DFT results

Compound  Symmetry  Case  observed  Method  Remark  Result
pyrite-type palladium diselenide  -  -  PdSe2 (distorted pyrite-type orthorhombic, Pbca): density 6.77 g/cm³  GGA-PBE  -  a-axis length 6.270 angstrom; theoretical density 7.125 g/cc; avg. NN distance r_NN 2.498 angstrom; shortest Se–neighbor distance in the first coordination shell 2.434 angstrom; longest Se bond length in the first coordination shell 2.627 angstrom
trigonal Cd5HgTe6  P3m1, trigonal  -  -  LDA  -  a-axis length 4.523 angstrom; unit-cell edge length c 22.12 angstrom; theoretical density 6.474 g/cc; avg. NN distance r_NN 2.766 angstrom
BaPbTi2O6  Amm2  -  -  HSE  -  calculated minimum vertical band gap 3.720 eV
monoclinic C5Hf2Ta3  C2/m, monoclinic  -  -  AM05  doubtful: it includes the strain energy of another functional's geometry  formation energy per atom -0.81 eV atom⁻¹
Zn5Se2Te3  R3m  -  -  PET-MAD-S 1.6 (machine-learned potential)  without LO-TO splitting  maximum zone-center phonon frequency (no LO-TO splitting) 226 cm^-1
orthorhombic lithium nickel vanadate  Cmcm, orthorhombic  -  -  GGA-PBE  -  longest V bond length in the first coordination shell 1.777 angstrom
rhombohedral AsGaIn2Li4  R-3m, rhombohedral  uniaxial strain ∥ [11-20]: +1.6%  -  GGA-PBEsol  -  atomic volume 17.3 Å³/atom
SiGe5  I-4m2  at 4.5 GPa  -  GGA-PBEsol  -  atomic volume 21.3 Å³/atom
Ga2Al2SbPAs2  Aem2  -  -  r²SCAN  -  a-axis length 8.121 angstrom; b-axis length 8.124 angstrom; unit-cell edge length c 11.46 angstrom; theoretical density 4.357 g/cc; avg. NN distance r_NN 2.447 angstrom; shortest Ga–neighbor distance in the first coordination shell 2.425 angstrom
monoclinic N4Nb3Ta  C2, monoclinic  -  -  GGA-PBEsol  -  a-axis length 4.077 angstrom; b-axis length 10.22 angstrom; unit-cell edge length c 4.077 angstrom; theoretical density 10.08 g/cc; avg. NN distance r_NN 2.202 angstrom; β (conventional cell) 90.00 degrees
trigonal Al2NP  P3m1, trigonal  -  -  LDA  -  density of states N(E) averaged over approximately E_F ± 0.2 eV 0.263 states/eV per atom
AlPO4  I-4  +2% biaxial strain in the (001) plane, other dimensions held  unstrained AlPO4 (phase not stated): optical gap 8.1 eV  GW (G0W0@PBE)  -  calculated band gap 8.92 eV
Mg2SnSiN4  I-4  +2% biaxial strain in the (001) plane  -  HSE06@PBE  -  calculated minimum vertical band gap 3.607 eV
monoclinic Cd6S3Se2Te  Cm, monoclinic  -0.5% (001) biaxial strain  -  r²SCAN  doubtful  harmonic average of the effective mass of holes over crystal directions 0.384 m₀
monoclinic CsK3Se6  Cm, monoclinic  at the lattice parameters of CsRb3Se6  -  GGA-PBEsol  -  avg. NN distance r_NN 2.810 angstrom; mean first-shell distance ⟨R⟩ for the K site 3.519 angstrom
orthorhombic GePd4Si  Pmmn, orthorhombic  under an applied pressure of 6 GPa  -  GGA-PBEsol  -  density of states N(E) averaged over approximately E_F ± 0.4 eV 0.436 states/eV per atom
MgHgF4  Cmmm  -  -  SevenNet-l3i5 (machine-learned potential)  without LO-TO splitting  maximum zone-center phonon frequency (no LO-TO splitting) 467 cm^-1
rhombohedral RhRu  R-3m, rhombohedral  -  -  SevenNet-0 (machine-learned potential)  -  formation energy per atom 0.05 eV atom⁻¹
tungsten disulphide  -  2D slab, at the lattice parameters of WSe2  -  MACE-MPA-0 (machine-learned potential)  without LO-TO splitting  maximum zone-center phonon frequency (no LO-TO splitting) 395 cm^-1
MoS4W  -  2D slab, uniaxial strain ε_yy = +3%, y in-plane and ⊥ shortest lattice vector  -  LAK  -  harmonic average of the effective mass of holes over crystal directions 2.173 m₀
Ge5P6Si  -  2D slab, +2.4% equibiaxial in-plane strain  -  GGA-PBE  -  ionization potential (IP) 5.86 eV
cubic aluminium nitride  F-43m, cubic  -  AlN (hexagonal, P63mc): formation enthalpy -318 kJ/mol, or -1.65 eV/atom (298.15 K)  LDA  -  formation energy per atom -1.67 eV atom⁻¹
fcc nickel monohydride  -  -  a = 3.74 Å (powder, 120 K, neutron diffraction)  GGA-PBEsol  -  a-axis length 3.669 angstrom; theoretical density 8.029 g/cc; avg. NN distance r_NN 1.834 angstrom
tetragonal aluminium tantalate  P-4m2, tetragonal  -  -  GW (G0W0@PBE)  -  calculated minimum vertical band gap 4.636 eV
B2 DyMg  -  -  ordered moment 6 μB (powder, for Dy, neutron diffraction)  LDA (VWN)  -  density of states N(E) averaged over approximately E_F ± 0.2 eV 8.600 states/eV per atom; avg. Fermi velocity v_F 0.437 10⁵ m/s; spin polarization near the Fermi level -86.09 %; maximum local spin moment 4.681 μB
rhombohedral AlInO4Zn  R3m, rhombohedral  -  -  SevenNet-0 (machine-learned potential)  without LO-TO splitting  maximum zone-center phonon frequency (no LO-TO splitting) 642 cm^-1
monoclinic BaHgOSe  Pm, monoclinic  -  -  GGA-PBE  -  atomic volume 25.2 Å³/atom
monoclinic Ge5Si9  C2, monoclinic  +1.6% (001) biaxial strain, out-of-plane dimension fixed  -  GGA-PBE  -  avg. NN distance r_NN 2.419 angstrom; shortest Si–neighbor distance in the first coordination shell 2.393 angstrom; longest Si bond length in the first coordination shell 2.466 angstrom
C2SiTi3 MAX phase  -  -  -  r²SCAN  -  density of states N(E) averaged over approximately E_F ± 0.4 eV 0.298 states/eV per atom
tetragonal Al3GaS4  I-42m, tetragonal  under an applied pressure of 5 GPa  -  r²SCAN  -  atomic volume 18.8 Å³/atom
alpha-magnesium dichloride  R-3m, rhombohedral  under an applied pressure of 2 GPa  -  PBE+D3(BJ)  -  ε(0) 5.4
monoclinic S3Se5W4  Cm, monoclinic  uniaxial strain ∥ [010]: +3%  -  PBE+D3(BJ)  -  a-axis length 25.59 angstrom; b-axis length 3.327 angstrom; unit-cell edge length c 5.556 angstrom; theoretical density 8.807 g/cc; avg. NN distance r_NN 2.456 angstrom; shortest Se–neighbor distance in the first coordination shell 2.518 angstrom